Computed values

compound, symmetry, observed, method, remark, result
Sc2InSe, R3m, -, rSCAN, -, electronic density of states near the Fermi level (within about 0.2 eV) 0.625 states/eV per atom; ⟨vF⟩ 3.485 10⁵ m/s
C9H14I6N2O4, P21, -, DFT (LDA), -, electron band mass 2.12 m0
VMoO5, P4/n, "ordered moment 0.41 μB (for V, 2 K, neutron powder diffraction)", PBEsol+SOC, -, electronic density of states near the Fermi level (within about 0.4 eV) 0.162 states/eV per atom; largest atomic spin magnetic moment 0.821 Bohr magnetons; largest magnitude of the atomic orbital moment μL 0.034 Bohr magnetons
Ag2MgSiO4, #82, -, DFT-PBEsol, doubtful, mh* (harmonic average over directions) 2.258 m0